Calculated properties

- Al2NiCo (P4/mmm), (1 1 0) facet, slab thickness = 5.9 Å: LDA mean distance to the nearest neighbour 2.394 Å, distance between the film's outermost nuclei 4.167 Å, shortest distance between two atoms 2.347 Å
- WGeSi (Pm), neutral tungsten vacancy (VW) (site 4 of 4), 24-atom host supercell, chemical potentials taken from the elemental phases: SevenNet-0 (machine-learned potential) defect formation energy 1.26 eV
- Ta2N (P-3m1): PBE energy of formation -0.81 eV per atom [experimental value: Ta2N (hexagonal): formation enthalpy -272.4 kJ/mol (298 K)]
- α-NiS: PBE volume 13.4 Å³ per atom [experimental value: volume 13.60 Å³/atom (diffraction)]